How well do first-principles methods describe La4In5S13 (Pbam)?

Volume
- calculated, r²SCAN+D4: 23.5 Å³/atom
- calculated, DFT (r2SCAN): 23.76 Å³/atom
- calculated, SevenNet-0 (machine-learned potential): 24.16 Å³/atom
- calculated, DFT (LDA): 22.63 Å³/atom
- calculated, DFT (PBEsol): 23.02 Å³/atom
- expt.: 23.38 Å³/atom (diffraction)

Density
- calculated, DFT (r2SCAN): 4.91 g/cm³
- expt.: 4.99 g/cm³ (Nd4In5S13 type, X-ray density, X-ray diffraction)